Calculated properties

We ran LDA on rhombohedral LaAlO3 in R-3c and found that its average volume per atom is 10.5 Å³ per atom. When it is measured, the volume is 11.05 Å³/atom (diffraction).

We ran MACE-MPA-0 (machine-learned potential) on GaP and found that its average volume per atom is 20.9 Å³ per atom. In the lab, it shows a volume of 20.24 Å³/atom (diffraction).